Computed values

D03 Fe3Si by DFT-r2SCAN → density of electronic states g(E) within roughly 0.2 eV on either side of the Fermi level 0.716 states/eV per atom, Fermi velocity averaged over the Fermi surface 4.104 10⁵ m/s, spin polarisation near the Fermi level -40.94 %, Hill-averaged shear modulus G_H 53.67 GPa, isotropic Young's modulus in the Voigt–Reuss–Hill (VRH) scheme 146.4 GPa, C11 194.1 GPa; vs experiment: shear modulus = 88 GPa (experimental value quoted from Rausch and Kayser), Young's modulus = 228 GPa (experimental value quoted from Rausch and Kayser), C11 = 232 GPa (single crystal, 293 K, ultrasonic)
RhNi3Cu4 in I4/mmm, under 15 GPa by r2SCAN+rVV10 → density of electronic states g(E) within roughly 0.2 eV on either side of the Fermi level 1.115 states/eV per atom, spin polarisation near the Fermi level -67.54 %, maximum local spin moment 0.643 μB
alpha-Ta2C in P-3m1, -4.5% biaxial strain in the (10-10) plane, other dimensions held by DFT-r2SCAN → density of electronic states g(E) within roughly 0.2 eV on either side of the Fermi level 0.214 states/eV per atom, E(ε) − E(0) 131.9 meV atom⁻¹, direction-averaged in-plane stress σ_ip (positive for tension) -37.64 GPa
Mn2B3 in Cmcm, spins alternating (001) planes by DFT-HSE06 → density of electronic states g(E) within roughly 0.2 eV on either side of the Fermi level 0.265 states/eV per atom, maximum local spin moment 2.929 μB